How well do first-principles methods describe ErNi2Ge2 (I4/mmm)?

Lattice constant c
- calculated, DFT-PBEsol: 9.799 Å
- experiment: 9.733 Å (CeAl2Ga2 type)
- experiment: 9.764 Å (powder XRD)

Lattice constant a
- calculated, DFT-PBEsol: 3.995 Å
- experiment: 4.016 Å (CeAl2Ga2 type)
- experiment: 4.019 Å (powder XRD)